DFT results

PbHg2ZnTe4 in Pmm2 was studied in PBE+D3(BJ), where its computed bandgap energy equals 0.18 eV.

Within GGA-PBE, TiIrO4 in Cmmm (+5.4% shear strain between [010] and [100]) is found to have an electronic DOS in a window of about ±0.2 eV centered on the Fermi energy of 0.398 states/eV per atom, a strain energy of 3.604 meV/atom and a shear stress of 1.974 GPa.

Within PBE+D3(BJ), In3GaSe3S in No. 156 (+2.25% [1-100]/[0001] shear strain) is found to have a strain energy of 0.445 meV/atom and a shear stress of 0.228 GPa.

Within PET-MAD-S 1.6 (machine-learned potential), ordered Sn0.25Ge0.75 in No. 156 is found to have a ΔE_f of 0.05 eV per atom.

ordered Ge0.75Si0.25 in No. 166 (+0.5% (0001) biaxial strain) was studied in GGA-PBE, where its computed bandgap energy equals 0.26 eV.

Within PBE+D4, InGaTe2 in R3m is found to have a ΔE_f of -0.26 eV per atom.

CuGaSTe in No. 160 (ε_[0001] = -2%, uniaxial) was studied in PET-MAD-S 1.6 (machine-learned potential), where its strain energy equals 2.586 meV/atom and its uniaxial tensile stress (negative in compression) equals -1.824 GPa.

Within GGA-PBE, TmMn3FeC in P6/mmm is found to have a volume per atom of 12.6 Å^3/atom.

Within PBE+D3(BJ), SnPtSe4 in No. 10 (remark: doubtful) is found to have an electronic DOS in a window of about ±0.2 eV centered on the Fermi energy of 0.090 states/eV per atom.

ScIn2AlO6 in No. 8 ((010) plane strained biaxially by +2%, remaining dimensions unchanged) was studied in LDA, where its mean NN distance equals 1.989 Å, its minimum first-shell distance around Sc equals 1.950 Å and its maximum distance from Sc to its first-shell neighbors equals 2.208 Å.

MgGeSb2 in Pna21 was studied in GGA-PBE (remark: doubtful: the gap is so narrow that the bands may be inverted), where its conduction-band effective mass equals 0.03 m_0.

Within r²SCAN, BaCo2Bi2O8 in No. 148 is found to have a largest atomic spin magnetic moment of 2.690 μ_B.

gallium nitride (GaN) (+1.5% (0001) biaxial strain) was studied in GFN1-xTB (tight binding), where its volume per atom equals 13.3 Å^3/atom. As measured, unstrained GaN (P63mc) has a volume of 11.52 Å³/atom (diffraction).

KLiFeO2 in No. 66 was studied in r²SCAN, where its largest atomic spin magnetic moment equals 3.420 μ_B.

α-silicon nitride was studied in GGA-PBEsol, where its computed bandgap energy equals 4.48 eV. As measured, it has an optical gap of 5.6 eV (powder, diffuse reflectance edge).

rock-salt scandium monoselenide (ε_[111] = +1.6%, uniaxial) was studied in r²SCAN, where its electronic DOS in a window of about ±0.2 eV centered on the Fermi energy equals 0.609 states/eV per atom, its avg. Fermi velocity v_F equals 6.520 10⁵ m/s, its strain energy equals 1.136 meV/atom and its uniaxial tensile stress (negative in compression) equals 1.173 GPa.

Cd5S2Se2Te in No. 119 was studied in r2SCANh, where its computed direct band gap equals 1.504 eV.

Within CHGNet 0.3.0+D3(BJ) (machine-learned potential), a two-dimensional (2D) nanosheet of Bi2SeTe2 (-1% in-plane uniaxial strain perpendicular to the shortest lattice vector) is found to have a strain energy of 0.053 meV/atom and a σ_2D (uniaxial, tensile positive) of -0.057 N/m.

MgGe2SiO5 in No. 156 was studied in vdW-DF-cx (remark: doubtful: it includes the strain energy of another functional's geometry), where its ΔE_f equals -1.65 eV per atom.

Within GGA-PBE, Rb2PdC2 in P-3m1 is found to have an elastic stiffness constant C33 of 217.3 GPa, an elastic stiffness constant C44 of 4.77 GPa and a Voigt-Reuss-Hill Poisson ratio ν_VRH of 0.311.

nickel(II) bromide (NiBr2) in No. 166 (+1.6% (0001) biaxial strain) was studied in CHGNet 0.3.0+D3(BJ) (machine-learned potential), where its volume per atom equals 22.4 Å^3/atom. In experiments on unstrained NiBr2 (R-3m), the volume is 24.21 Å³/atom (diffraction).

Within RPBE, PbGe9 in No. 44 is found to have a ΔE_f of 0.07 eV per atom.

NiAl7 in No. 12 ((001) plane strained biaxially by -2.25%, remaining dimensions unchanged) was studied in EAM (force field), where its strain energy equals 9.943 meV/atom and its mean in-plane stress σ_∥ (positive = tensile) equals -5.071 GPa.

Within SCAN, ordered Si0.5Ge0.5 in No. 194 is found to have a ΔE_f of 0.44 eV per atom.

Within LAK, TaCrN2 in P-6 (remark: doubtful: it includes the strain energy of another functional's geometry) is found to have a ΔE_f of -0.67 eV per atom.

Within PET-MAD-S 1.6 (machine-learned potential), CoBiTe in No. 10 (ε_[100] = +1.2%, uniaxial) is found to have a volume per atom of 22.4 Å^3/atom.

Within LDA, GaSe in P-6m2 is found to have a computed direct band gap of 0.745 eV. Experimentally, GaSe (P-6m2) has a smallest direct gap of 2.13 eV (10 K, quoted from Cingolani 1988).

Within HSEsol, ordered Sc0.5Ga0.5N in No. 156 (5 GPa) is found to have a computed bandgap energy of 3.53 eV.

zinc silicon nitride (ZnSiN2) in No. 156 (-0.75% (0001) biaxial strain) was studied in GGA-PBEsol, where its softest optical mode frequency at q = 0 (negative if unstable) equals 161.5 cm^-1.

ordered W0.75Mo0.25O3 in No. 99 (+0.8% (001) biaxial strain) was studied in PET-OMat-S (machine-learned potential), where its strain energy equals 2.537 meV/atom and its mean in-plane stress σ_∥ (positive = tensile) equals 3.584 GPa.

CaPd2Si2 in I4/mmm was studied in LDA, where its electronic DOS in a window of about ±0.2 eV centered on the Fermi energy equals 0.554 states/eV per atom.

macedonite (PTO) (lattice parameters set to BaTiO3 values) was studied in GGA-PBE, where its computed direct band gap equals 2.202 eV.